Computed values

Experimentally, BF2 (P21/c) at ambient pressure has a volume of 14.07 Å³/atom (diffraction).
Task: estimate the PET-OMat-S+D3(BJ) (machine-learned potential) result for BF2 (space group P21/c) (at 1 GPa).
Answer: V/N 12.9 A^3/atom